Relaxed structures from a DFT study of Rh on Dy's site in Dy2O3 (Ia-3)

They can include metastable forms and reference structures, such as a clean host or a free molecule. Learned potentials proposed many of the starting structures, and made any amorphous part.

A periodic cell (Dy31O48Rh), relaxed in r2SCAN with forces of up to 0.11 eV/Å left:
80
Lattice="0 0 -10.5989 0 10.5989 0 10.5989 0 0" pbc="T T T"
Dy 7.992 2.251 -10.584
Dy 2.629 2.969 -10.573
O 9.192 9.282 -9.665
O 3.828 1.379 -9.555
O 6.814 3.919 -9.559
O 1.495 6.7 -9.566
O 9.663 1.404 -9.284
O 1.044 3.829 -9.222
O 6.351 6.813 -9.242
O 4.214 9.111 -9.233
O 1.317 9.662 -9.194
O 6.699 1.034 -9.105
O 3.925 4.252 -9.1
O 9.228 6.383 -9.115
Dy 5.317 2.652 -8.296
Dy 0.015 7.992 -8.349
Dy 2.97 0.028 -7.971
Dy 7.614 5.31 -7.96
Dy 8.345 10.58 -7.996
Dy 2.304 5.317 -7.948
Dy 0.028 2.63 -7.631
Dy 5.288 7.958 -7.618
O 1.379 1.045 -6.772
O 9.238 4.245 -6.817
O 3.923 6.353 -6.793
O 6.678 9.556 -6.817
O 4.252 1.502 -6.674
O 6.353 3.809 -6.677
O 1.041 6.814 -6.682
O 9.563 9.102 -6.702
O 9.111 1.369 -6.386
O 6.788 6.674 -6.355
O 3.783 9.239 -6.356
O 1.5 3.926 -6.349
Dy 5.298 0 -5.302
Dy 10.598 0 -5.303
Dy 2.652 2.306 -5.284
Dy 7.957 2.982 -5.313
Dy 5.297 5.298 -5.303
Dy 10.598 5.299 -5.302
Dy 2.639 7.616 -5.291
Dy 7.945 8.292 -5.321
O 9.095 6.671 -4.255
O 6.813 1.36 -4.249
O 3.808 3.924 -4.249
O 1.485 9.231 -4.219
O 1.033 1.496 -3.901
O 9.556 3.783 -3.921
O 4.244 6.789 -3.927
O 6.345 9.096 -3.929
O 3.918 1.042 -3.787
O 6.674 4.245 -3.813
O 1.359 6.353 -3.787
O 9.218 9.552 -3.831
Dy 5.31 2.64 -2.986
Dy 10.57 7.968 -2.972
Dy 8.292 5.28 -2.654
Dy 2.25 0.018 -2.607
Dy 2.982 5.287 -2.644
Dy 7.627 10.572 -2.633
Dy 10.58 2.605 -2.254
Dy 5.279 7.946 -2.308
O 1.368 4.216 -1.489
O 6.67 6.346 -1.505
O 3.898 9.565 -1.499
O 9.28 0.935 -1.408
O 6.381 1.487 -1.371
O 4.244 3.783 -1.363
O 9.551 6.771 -1.382
O 0.935 9.193 -1.319
O 9.101 3.899 -1.036
O 3.782 6.678 -1.045
O 6.769 9.22 -1.05
O 1.405 1.318 -0.938
Rh 0.002 0.003 0
Dy 5.298 -0.001 -0.002
Dy 5.298 5.299 -0.003
Dy 10.597 5.299 -0.003
Dy 7.967 7.63 -0.03
Dy 2.604 8.345 -0.022

A periodic cell (Dy31O48Rh, charge +2, atomic moments summing to 2 μB), relaxed in r2SCAN:
80
Lattice="0 0 -10.5989 0 10.5989 0 10.5989 0 0" pbc="T T T"
Dy 7.958 2.272 -10.578
Dy 2.655 2.991 -10.547
O 9.26 9.337 -9.762
O 3.833 1.381 -9.56
O 6.821 3.913 -9.563
O 1.494 6.722 -9.564
O 9.758 1.338 -9.338
O 1.259 9.762 -9.265
O 1.041 3.834 -9.221
O 6.35 6.813 -9.246
O 4.177 9.107 -9.236
O 6.72 1.037 -9.106
O 3.922 4.248 -9.102
O 9.232 6.419 -9.111
Dy 5.323 2.66 -8.287
Dy 0.02 7.957 -8.329
Dy 7.616 5.317 -7.951
Dy 8.325 10.577 -7.96
Dy 2.991 0.054 -7.945
Dy 2.313 5.324 -7.942
Dy 0.052 2.656 -7.611
Dy 5.28 7.949 -7.62
O 1.379 1.041 -6.767
O 9.242 4.247 -6.816
O 3.918 6.357 -6.787
O 6.684 9.561 -6.824
O 4.247 1.498 -6.679
O 6.356 3.814 -6.682
O 1.036 6.822 -6.688
O 9.561 9.104 -6.724
O 9.107 1.365 -6.422
O 1.497 3.923 -6.352
O 6.783 6.679 -6.359
O 3.783 9.243 -6.354
Dy 5.298 0 -5.302
Dy 10.597 -0.001 -5.301
Dy 2.659 2.314 -5.277
Dy 7.948 2.981 -5.32
Dy 5.298 5.299 -5.302
Dy 10.597 5.299 -5.302
Dy 2.648 7.617 -5.283
Dy 7.938 8.284 -5.328
O 9.098 6.675 -4.251
O 6.813 1.355 -4.25
O 3.813 3.919 -4.244
O 1.489 9.233 -4.182
O 1.036 1.495 -3.879
O 9.56 3.776 -3.915
O 4.241 6.784 -3.922
O 6.349 9.1 -3.925
O 3.912 1.038 -3.779
O 6.678 4.242 -3.817
O 1.354 6.351 -3.788
O 9.217 9.556 -3.836
Dy 5.317 2.649 -2.984
Dy 10.544 7.942 -2.994
Dy 2.98 5.281 -2.652
Dy 8.283 5.273 -2.662
Dy 7.606 10.545 -2.659
Dy 2.271 0.021 -2.644
Dy 10.576 2.64 -2.275
Dy 5.273 7.939 -2.317
O 1.364 4.178 -1.494
O 6.675 6.35 -1.501
O 3.877 9.562 -1.498
O 6.419 1.491 -1.367
O 4.246 3.784 -1.358
O 9.555 6.765 -1.383
O 9.337 0.837 -1.339
O 0.839 9.261 -1.265
O 9.103 3.877 -1.039
O 3.775 6.686 -1.04
O 6.764 9.218 -1.044
O 1.336 1.26 -0.841
Dy 7.941 7.608 -0.055
Dy 5.298 -0.001 -0.002
Rh 10.598 0 -0.002
Dy -0.001 5.299 -0.003
Dy 5.298 5.299 -0.003
Dy 2.639 8.326 -0.026

A periodic cell (Dy31O48Rh, charge +4), relaxed in r2SCAN:
80
Lattice="0 0 -10.5989 0 10.5989 0 10.5989 0 0" pbc="T T T"
Dy 7.94 2.287 -10.58
Dy 2.667 3.001 -10.544
O 9.275 9.356 -9.805
O 3.83 1.381 -9.56
O 6.822 3.906 -9.563
O 1.494 6.73 -9.562
O 9.803 1.321 -9.36
O 1.238 9.805 -9.278
O 1.041 3.831 -9.22
O 6.351 6.806 -9.247
O 4.169 9.109 -9.239
O 6.729 1.038 -9.106
O 3.92 4.246 -9.104
O 9.235 6.428 -9.111
Dy 5.327 2.662 -8.281
Dy 0.02 7.94 -8.313
Dy 3.002 0.058 -7.932
Dy 2.319 5.328 -7.939
Dy 7.627 5.321 -7.948
Dy 8.31 10.578 -7.943
Dy 0.056 2.668 -7.599
Dy 5.276 7.945 -7.631
O 1.38 1.042 -6.77
O 9.243 4.246 -6.809
O 3.918 6.357 -6.787
O 6.69 9.56 -6.826
O 4.246 1.497 -6.68
O 6.355 3.813 -6.681
O 1.037 6.823 -6.694
O 9.559 9.103 -6.732
O 9.107 1.362 -6.43
O 1.496 3.92 -6.354
O 6.784 6.679 -6.359
O 3.791 9.244 -6.354
Dy 5.298 -0.001 -5.303
Dy 10.597 0 -5.302
Dy 2.66 2.32 -5.273
Dy 7.944 2.971 -5.324
Dy 5.298 5.299 -5.302
Dy 10.598 5.299 -5.302
Dy 2.652 7.628 -5.28
Dy 7.935 8.278 -5.331
O 6.805 1.354 -4.25
O 3.812 3.919 -4.245
O 9.101 6.677 -4.25
O 1.489 9.237 -4.173
O 1.037 1.495 -3.871
O 9.56 3.776 -3.91
O 4.241 6.785 -3.922
O 6.35 9.101 -3.924
O 3.907 1.038 -3.779
O 6.678 4.242 -3.816
O 1.353 6.352 -3.796
O 9.216 9.556 -3.834
Dy 5.32 2.653 -2.973
Dy 10.54 7.93 -3.004
Dy 2.288 0.021 -2.661
Dy 2.969 5.277 -2.657
Dy 8.277 5.27 -2.665
Dy 7.595 10.54 -2.671
Dy 10.577 2.659 -2.291
Dy 5.27 7.936 -2.324
O 1.361 4.171 -1.493
O 6.676 6.351 -1.5
O 3.869 9.561 -1.498
O 6.428 1.49 -1.365
O 4.246 3.793 -1.357
O 9.555 6.767 -1.384
O 9.358 0.794 -1.326
O 0.796 9.28 -1.242
O 9.102 3.869 -1.041
O 3.775 6.691 -1.04
O 6.766 9.217 -1.044
O 1.32 1.241 -0.797
Dy 7.929 7.596 -0.06
Dy 5.298 0 -0.003
Dy 5.298 5.299 -0.002
Dy 10.597 5.299 -0.002
Dy 2.656 8.31 -0.024
Rh 10.596 10.597 -0.003

A periodic cell (Dy31O48Rh, charge +4, atomic moments summing to 3.7 μB), relaxed in r2SCAN:
80
Lattice="0 0 -10.5989 0 10.5989 0 10.5989 0 0" pbc="T T T"
Dy 7.945 2.285 -10.58
Dy 2.661 2.997 -10.538
O 9.278 9.354 -9.805
O 3.832 1.381 -9.56
O 6.821 3.91 -9.561
O 1.491 6.729 -9.56
O 9.801 1.319 -9.357
O 1.242 9.803 -9.281
O 1.04 3.832 -9.22
O 6.35 6.812 -9.246
O 4.17 9.107 -9.235
O 6.728 1.041 -9.109
O 3.921 4.248 -9.107
O 9.231 6.427 -9.109
Dy 5.325 2.657 -8.285
Dy 0.019 7.945 -8.315
Dy 7.624 5.32 -7.954
Dy 2.996 0.064 -7.938
Dy 2.315 5.326 -7.943
Dy 8.312 10.578 -7.947
Dy 0.062 2.663 -7.604
Dy 5.276 7.951 -7.628
O 1.38 1.041 -6.768
O 9.242 4.248 -6.815
O 3.919 6.36 -6.785
O 6.686 9.558 -6.825
O 4.248 1.494 -6.679
O 6.359 3.815 -6.682
O 1.038 6.822 -6.69
O 9.556 9.106 -6.732
O 9.106 1.366 -6.43
O 1.493 3.922 -6.353
O 6.782 6.678 -6.364
O 3.785 9.243 -6.353
Dy 5.298 0 -5.302
Dy 10.597 -0.001 -5.302
Dy 2.656 2.316 -5.276
Dy 7.951 2.973 -5.324
Dy 5.298 5.299 -5.302
Dy 10.597 5.299 -5.302
Dy 2.646 7.625 -5.281
Dy 7.941 8.282 -5.329
O 6.812 1.355 -4.251
O 9.103 6.676 -4.251
O 3.815 3.919 -4.24
O 1.491 9.232 -4.174
O 1.04 1.493 -3.872
O 9.558 3.776 -3.914
O 4.237 6.782 -3.923
O 6.349 9.104 -3.925
O 3.91 1.04 -3.779
O 6.678 4.238 -3.819
O 1.354 6.35 -3.789
O 9.216 9.557 -3.835
Dy 5.32 2.647 -2.976
Dy 10.534 7.936 -3
Dy 2.285 0.021 -2.657
Dy 8.281 5.272 -2.66
Dy 7.601 10.535 -2.666
Dy 2.972 5.278 -2.65
Dy 10.576 2.654 -2.289
Dy 5.271 7.941 -2.319
O 1.365 4.171 -1.494
O 6.675 6.35 -1.497
O 3.868 9.558 -1.495
O 6.427 1.492 -1.368
O 4.247 3.786 -1.358
O 9.556 6.766 -1.383
O 9.354 0.796 -1.322
O 0.795 9.28 -1.246
O 9.104 3.869 -1.044
O 3.775 6.688 -1.042
O 6.765 9.218 -1.044
O 1.319 1.244 -0.798
Dy 7.935 7.602 -0.066
Rh -0.001 0 -0.002
Dy 5.298 0 -0.003
Dy 5.298 5.299 -0.003
Dy 10.597 5.299 -0.003
Dy 2.652 8.313 -0.024

A periodic cell (Dy31O48Rh, charge -2, atomic moments summing to 2 μB), relaxed in r2SCAN with forces of up to 0.10 eV/Å left:
80
Lattice="0 0 -10.5989 0 10.5989 0 10.5989 0 0" pbc="T T T"
Dy 2.607 8.318 -10.581
O 6.79 3.921 -9.568
O 1.492 6.654 -9.565
O 3.813 1.382 -9.548
O 8.982 9.15 -9.448
O 9.443 1.617 -9.151
O 1.052 3.813 -9.218
O 6.342 6.787 -9.23
O 4.292 9.117 -9.22
O 6.652 1.034 -9.108
O 3.938 4.265 -9.089
O 9.217 6.306 -9.12
O 1.446 9.448 -8.99
Dy 5.307 2.642 -8.301
Dy 10.578 7.991 -8.323
Dy 2.974 0 -7.969
Dy 8.318 0.02 -7.993
Dy 2.299 5.307 -7.957
Dy 7.611 5.283 -7.967
Dy 0 2.633 -7.623
Dy 5.313 7.964 -7.614
O 1.382 1.052 -6.787
O 9.227 4.256 -6.791
O 3.932 6.349 -6.802
O 6.677 9.564 -6.792
O 4.265 1.511 -6.663
O 6.348 3.799 -6.668
O 1.033 6.792 -6.68
O 9.562 9.106 -6.657
O 6.799 6.665 -6.351
O 9.116 1.38 -6.307
O 1.511 3.94 -6.335
O 3.81 9.227 -6.346
Dy 5.298 0 -5.302
Dy 10.598 0 -5.302
Dy 2.642 2.3 -5.295
Dy 7.965 2.986 -5.289
Dy 5.298 5.299 -5.302
Dy 10.598 5.299 -5.302
Dy 2.631 7.612 -5.315
Dy 7.954 8.298 -5.31
O 6.787 1.372 -4.258
O 3.797 3.933 -4.252
O 9.086 6.659 -4.268
O 1.48 9.219 -4.296
O 1.034 1.493 -3.947
O 9.563 3.807 -3.924
O 4.248 6.798 -3.936
O 6.332 9.087 -3.942
O 3.92 1.035 -3.811
O 6.664 4.249 -3.802
O 1.369 6.342 -3.813
O 9.214 9.546 -3.817
Dy 5.284 2.635 -2.99
Dy 10.597 7.965 -2.981
Dy 7.622 0 -2.635
Dy 2.985 5.315 -2.637
Dy 8.298 5.291 -2.647
Dy 2.278 10.579 -2.611
Dy 0.018 2.606 -2.281
Dy 5.289 7.956 -2.303
O 9.15 1.149 -1.613
O 1.379 4.291 -1.484
O 6.659 6.334 -1.514
O 1.153 8.982 -1.453
O 3.944 9.565 -1.496
O 6.305 1.481 -1.384
O 4.254 3.811 -1.374
O 9.544 6.785 -1.386
O 1.615 1.449 -1.155
O 6.784 9.216 -1.056
O 9.104 3.945 -1.038
O 3.806 6.677 -1.036
Rh 0 0 -0.001
Dy 5.298 -0.001 -0.003
Dy 7.989 2.28 -0.022
Dy 2.632 2.977 -0.003
Dy 5.298 5.299 -0.003
Dy 10.598 5.299 -0.003
Dy 7.964 7.621 -0.002

A periodic cell (Dy31O48Rh, charge -4), relaxed in r2SCAN with forces of up to 0.12 eV/Å left:
80
Lattice="0 0 -10.5989 0 10.5989 0 10.5989 0 0" pbc="T T T"
Dy 7.919 7.601 -10.59
Dy 2.583 2.909 -10.515
Dy 2.594 8.358 -10.537
Rh 1.283 0.26 -10.256
O 4.025 1.507 -9.575
O 6.777 3.923 -9.579
O 1.462 6.66 -9.553
O 8.841 9.047 -9.331
O 1.023 3.88 -9.211
O 6.306 6.758 -9.223
O 4.331 9.131 -9.213
O 6.661 1.007 -9.128
O 9.297 1.72 -9.097
O 3.929 4.284 -9.054
O 9.185 6.254 -9.143
O 1.406 9.332 -8.799
Dy 5.353 2.647 -8.3
Dy 10.495 7.954 -8.283
Dy 2.949 0.108 -8.087
Dy 8.305 0.029 -8.009
Dy 2.279 5.319 -7.963
Dy 7.602 5.269 -7.973
Dy 0.036 2.572 -7.685
Dy 5.303 7.989 -7.611
O 9.226 4.233 -6.809
O 3.923 6.353 -6.803
O 6.662 9.584 -6.777
O 1.393 1.04 -6.724
O 4.262 1.539 -6.663
O 1.002 6.77 -6.673
O 6.365 3.817 -6.646
O 9.545 9.094 -6.611
O 6.788 6.668 -6.355
O 9.122 1.372 -6.286
O 1.514 3.931 -6.34
O 3.809 9.212 -6.342
Dy 2.619 2.283 -5.279
Dy 7.963 2.974 -5.293
Dy 5.279 5.298 -5.304
Dy 10.586 5.267 -5.331
Dy 2.619 7.619 -5.34
Dy 7.933 8.304 -5.31
Dy 0.002 10.594 -5.292
Dy 5.244 10.591 -5.314
O 6.744 1.374 -4.287
O 3.779 3.943 -4.251
O 9.054 6.633 -4.3
O 1.466 9.206 -4.315
O 6.306 9.079 -3.962
O 1.005 1.493 -3.948
O 9.535 3.822 -3.942
O 1.359 6.303 -3.854
O 4.233 6.798 -3.949
O 3.887 1.026 -3.803
O 6.641 4.247 -3.801
O 9.194 9.529 -3.798
Dy 5.244 2.631 -2.993
Dy 10.59 7.92 -3.028
Dy 7.586 0.012 -2.662
Dy 8.272 5.294 -2.651
Dy 2.966 5.319 -2.614
Dy 2.262 10.518 -2.543
Dy 10.578 2.636 -2.315
Dy 5.288 7.934 -2.318
O 9.046 1.264 -1.74
O 1.257 8.761 -1.567
O 4.011 9.538 -1.576
O 1.357 4.321 -1.488
O 6.634 6.298 -1.511
O 6.256 1.472 -1.411
O 4.231 3.805 -1.379
O 9.5 6.803 -1.407
O 1.575 1.541 -1.267
O 6.803 9.201 -1.083
O 9.085 3.98 -1.041
O 3.813 6.675 -1.032
Dy 7.97 2.283 -0.058
Dy 5.274 0.002 -0.024
Dy 0 5.329 -0.025
Dy 5.252 5.279 0

A periodic cell (Dy31O48Rh, charge -3, atomic moments summing to 1.1 μB), relaxed in r2SCAN with forces of up to 0.12 eV/Å left:
80
Lattice="0 0 -10.5989 0 10.5989 0 10.5989 0 0" pbc="T T T"
Dy 7.929 7.61 -10.594
Dy 2.594 8.322 -10.57
Dy 2.614 2.976 -10.532
Rh 1.139 0.314 -10.221
O 3.955 1.464 -9.574
O 6.778 3.921 -9.58
O 1.466 6.669 -9.55
O 8.873 9.066 -9.351
O 1.03 3.875 -9.209
O 6.31 6.774 -9.229
O 4.282 9.142 -9.218
O 6.652 1.017 -9.12
O 9.329 1.68 -9.107
O 3.927 4.281 -9.072
O 9.193 6.267 -9.132
O 1.373 9.397 -8.867
Dy 5.338 2.647 -8.308
Dy 10.499 7.949 -8.288
Dy 8.297 0.022 -8.001
Dy 2.965 0.09 -8.027
Dy 2.28 5.319 -7.955
Dy 7.598 5.27 -7.971
Dy 0.018 2.589 -7.672
Dy 5.293 7.981 -7.618
O 9.218 4.238 -6.802
O 3.922 6.353 -6.803
O 6.655 9.571 -6.787
O 1.382 1.045 -6.734
O 4.252 1.529 -6.672
O 6.353 3.806 -6.655
O 1.008 6.773 -6.674
O 9.543 9.092 -6.619
O 6.78 6.665 -6.36
O 3.794 9.223 -6.354
O 9.116 1.373 -6.29
O 1.51 3.93 -6.339
Dy 2.622 2.288 -5.283
Dy 7.961 2.976 -5.291
Dy 5.282 5.296 -5.304
Dy 10.584 5.267 -5.324
Dy 2.622 7.61 -5.335
Dy 7.928 8.296 -5.31
Dy 5.261 10.59 -5.316
Dy 10.584 10.594 -5.295
O 6.748 1.373 -4.284
O 9.053 6.628 -4.296
O 1.465 9.206 -4.33
O 3.781 3.936 -4.248
O 6.305 9.082 -3.958
O 1.022 1.479 -3.934
O 9.552 3.805 -3.927
O 4.234 6.798 -3.94
O 3.895 1.018 -3.813
O 6.646 4.243 -3.802
O 1.36 6.303 -3.848
O 9.195 9.525 -3.803
Dy 5.253 2.629 -2.991
Dy 10.586 7.917 -3.026
Dy 7.597 0.015 -2.662
Dy 2.972 5.32 -2.623
Dy 8.275 5.287 -2.649
Dy 2.273 10.506 -2.617
Dy 10.596 2.624 -2.308
Dy 5.286 7.948 -2.313
O 9.073 1.25 -1.726
O 1.262 8.787 -1.577
O 1.373 4.298 -1.475
O 6.636 6.312 -1.52
O 3.983 9.556 -1.535
O 6.271 1.476 -1.401
O 4.239 3.814 -1.377
O 9.51 6.798 -1.402
O 1.648 1.48 -1.216
O 6.798 9.209 -1.078
O 9.099 3.972 -1.038
O 3.808 6.681 -1.028
Dy 7.984 2.28 -0.051
Dy 5.3 0.004 -0.017
Dy 5.275 5.29 -0.006
Dy 10.594 5.323 -0.02

A periodic cell (Dy31O48Rh, charge -1, atomic moments summing to 1 μB), relaxed in r2SCAN with forces of up to 0.14 eV/Å left:
80
Lattice="0 0 -10.5989 0 10.5989 0 10.5989 0 0" pbc="T T T"
Dy 7.966 2.29 -10.577
Dy 2.62 2.96 -10.58
O 3.812 1.379 -9.552
O 6.785 3.934 -9.553
O 1.495 6.683 -9.564
O 9.143 9.292 -9.615
O 1.048 3.825 -9.217
O 6.356 6.815 -9.241
O 4.248 9.119 -9.221
O 1.351 9.617 -9.189
O 6.645 1.034 -9.099
O 9.427 1.654 -9.116
O 3.92 4.256 -9.103
O 9.227 6.374 -9.117
Dy 0.008 8.016 -8.358
Dy 5.297 2.651 -8.292
Dy 2.962 0.018 -7.981
Dy 8.333 0.039 -7.994
Dy 2.3 5.313 -7.951
Dy 7.614 5.305 -7.96
Dy 0 2.653 -7.605
Dy 5.301 7.968 -7.619
O 1.374 1.049 -6.781
O 9.225 4.267 -6.789
O 3.932 6.351 -6.804
O 6.679 9.567 -6.807
O 4.247 1.502 -6.669
O 6.348 3.807 -6.673
O 1.035 6.817 -6.691
O 9.561 9.115 -6.704
O 6.791 6.675 -6.356
O 3.795 9.234 -6.36
O 9.111 1.376 -6.308
O 1.517 3.946 -6.327
Dy 5.298 0 -5.302
Dy 10.597 0 -5.302
Dy 2.642 2.297 -5.281
Dy 7.956 2.988 -5.293
Dy 5.298 5.299 -5.303
Dy 10.597 5.299 -5.302
Dy 2.64 7.61 -5.311
Dy 7.954 8.301 -5.323
O 9.08 6.652 -4.277
O 1.485 9.222 -4.296
O 6.802 1.364 -4.244
O 3.805 3.923 -4.248
O 1.035 1.483 -3.9
O 9.561 3.781 -3.912
O 4.249 6.79 -3.932
O 6.349 9.096 -3.935
O 3.917 1.031 -3.796
O 6.664 4.248 -3.8
O 1.37 6.332 -3.815
O 9.222 9.549 -3.823
Dy 5.295 2.63 -2.986
Dy 10.597 7.946 -2.998
Dy 8.296 5.284 -2.653
Dy 2.982 5.293 -2.644
Dy 2.263 10.559 -2.61
Dy 7.635 10.58 -2.623
Dy 5.298 7.947 -2.312
Dy 10.587 2.581 -2.246
O 1.369 4.224 -1.487
O 6.677 6.343 -1.501
O 1.169 8.945 -1.486
O 3.951 9.565 -1.505
O 9.247 0.979 -1.413
O 6.348 1.479 -1.382
O 4.24 3.784 -1.363
O 9.548 6.773 -1.387
O 3.811 6.664 -1.051
O 6.785 9.219 -1.052
O 1.454 1.308 -0.99
O 9.101 3.915 -1.04
Rh 0.003 0.002 0.001
Dy 5.298 -0.001 -0.002
Dy 5.298 5.299 -0.003
Dy 10.597 5.299 -0.003
Dy 7.976 7.639 -0.024
Dy 2.63 8.308 -0.026

A periodic cell (Dy31O48Rh, charge +1, atomic moments summing to 1 μB), relaxed in r2SCAN with forces of up to 0.12 eV/Å left:
80
Lattice="0 0 -10.5989 0 10.5989 0 10.5989 0 0" pbc="T T T"
Dy 7.976 2.26 -10.58
Dy 2.642 2.98 -10.559
O 9.233 9.313 -9.716
O 3.831 1.379 -9.558
O 6.818 3.917 -9.56
O 1.494 6.711 -9.565
O 9.713 1.365 -9.315
O 1.042 3.832 -9.222
O 6.351 6.816 -9.244
O 4.193 9.109 -9.235
O 1.285 9.713 -9.236
O 6.71 1.036 -9.105
O 3.922 4.249 -9.102
O 9.231 6.404 -9.112
Dy 5.319 2.657 -8.292
Dy 0.019 7.976 -8.34
Dy 2.979 0.042 -7.959
Dy 7.615 5.315 -7.955
Dy 8.337 10.577 -7.979
Dy 2.308 5.32 -7.944
Dy 0.041 2.643 -7.621
Dy 5.282 7.953 -7.619
O 1.378 1.043 -6.769
O 9.24 4.246 -6.819
O 3.92 6.355 -6.79
O 6.68 9.557 -6.822
O 4.249 1.499 -6.678
O 6.354 3.812 -6.68
O 1.04 6.819 -6.684
O 9.561 9.102 -6.713
O 9.109 1.367 -6.407
O 1.498 3.923 -6.351
O 6.785 6.677 -6.357
O 3.781 9.241 -6.355
Dy 5.298 0 -5.302
Dy 10.597 -0.001 -5.302
Dy 2.656 2.309 -5.281
Dy 7.952 2.982 -5.318
Dy 5.298 5.299 -5.302
Dy 10.597 5.299 -5.302
Dy 2.644 7.616 -5.286
Dy 7.941 8.289 -5.323
O 9.098 6.675 -4.252
O 6.815 1.357 -4.249
O 3.811 3.921 -4.247
O 1.488 9.232 -4.197
O 1.035 1.496 -3.89
O 9.556 3.779 -3.92
O 4.243 6.786 -3.924
O 6.348 9.099 -3.926
O 3.916 1.041 -3.782
O 6.676 4.244 -3.815
O 1.356 6.352 -3.785
O 9.218 9.555 -3.834
Dy 5.314 2.646 -2.986
Dy 10.556 7.956 -2.983
Dy 8.288 5.277 -2.659
Dy 2.26 0.021 -2.625
Dy 2.982 5.283 -2.649
Dy 7.617 10.557 -2.646
Dy 10.576 2.622 -2.263
Dy 5.277 7.941 -2.312
O 1.366 4.194 -1.492
O 6.674 6.349 -1.501
O 3.886 9.562 -1.499
O 9.312 0.884 -1.367
O 6.403 1.489 -1.369
O 4.245 3.782 -1.36
O 9.554 6.767 -1.382
O 0.884 9.234 -1.288
O 9.101 3.888 -1.039
O 3.778 6.681 -1.044
O 6.766 9.219 -1.046
O 1.364 1.286 -0.888
Rh 0 0 -0.002
Dy 5.298 -0.001 -0.003
Dy 5.298 5.299 -0.003
Dy 10.597 5.299 -0.003
Dy 7.955 7.618 -0.044
Dy 2.621 8.338 -0.024

A periodic cell (Dy31O48Rh, charge +3, atomic moments summing to 2.9 μB), relaxed in r2SCAN with forces of up to 0.11 eV/Å left:
80
Lattice="0 0 -10.5989 0 10.5989 0 10.5989 0 0" pbc="T T T"
Dy 7.935 2.291 -10.579
Dy 2.669 3.009 -10.541
O 9.278 9.353 -9.799
O 3.826 1.38 -9.566
O 6.82 3.913 -9.567
O 1.49 6.732 -9.562
O 9.805 1.316 -9.359
O 1.247 9.795 -9.28
O 1.035 3.828 -9.22
O 6.347 6.813 -9.246
O 4.169 9.105 -9.235
O 6.733 1.039 -9.111
O 3.918 4.249 -9.103
O 9.231 6.43 -9.11
Dy 5.325 2.663 -8.286
Dy 0.022 7.937 -8.31
Dy 3.01 0.06 -7.931
Dy 2.315 5.328 -7.938
Dy 7.615 5.321 -7.947
Dy 8.305 10.574 -7.939
Dy 0.061 2.671 -7.59
Dy 5.275 7.943 -7.618
O 1.381 1.036 -6.772
O 9.243 4.251 -6.817
O 3.915 6.356 -6.785
O 6.684 9.562 -6.826
O 4.248 1.498 -6.681
O 6.354 3.814 -6.686
O 1.034 6.823 -6.687
O 9.556 9.107 -6.735
O 9.106 1.366 -6.436
O 1.496 3.919 -6.353
O 6.782 6.682 -6.359
O 3.784 9.243 -6.35
Dy 5.298 0 -5.303
Dy 10.598 -0.001 -5.302
Dy 2.662 2.317 -5.274
Dy 7.943 2.983 -5.326
Dy 5.298 5.299 -5.302
Dy 10.597 5.299 -5.302
Dy 2.653 7.615 -5.278
Dy 7.934 8.281 -5.328
O 6.812 1.355 -4.254
O 9.101 6.679 -4.251
O 3.814 3.917 -4.245
O 1.491 9.232 -4.168
O 1.039 1.491 -3.869
O 9.561 3.774 -3.916
O 4.242 6.784 -3.918
O 6.348 9.102 -3.923
O 3.912 1.036 -3.778
O 6.681 4.242 -3.819
O 1.353 6.348 -3.787
O 9.216 9.563 -3.832
Dy 5.321 2.655 -2.986
Dy 10.535 7.928 -3.013
Dy 2.291 0.024 -2.665
Dy 2.981 5.276 -2.657
Dy 8.281 5.271 -2.667
Dy 7.588 10.538 -2.672
Dy 10.575 2.66 -2.294
Dy 5.272 7.935 -2.319
O 1.365 4.168 -1.494
O 6.678 6.349 -1.5
O 3.863 9.559 -1.493
O 6.428 1.493 -1.369
O 4.249 3.785 -1.358
O 9.561 6.771 -1.384
O 9.351 0.802 -1.322
O 0.792 9.282 -1.243
O 9.105 3.866 -1.042
O 3.776 6.685 -1.038
O 6.771 9.219 -1.038
O 1.319 1.245 -0.802
Dy 7.928 7.59 -0.064
Rh 0 -0.001 -0.001
Dy 5.298 0 -0.003
Dy 5.298 5.299 -0.003
Dy 10.597 5.299 -0.003
Dy 2.662 8.307 -0.024
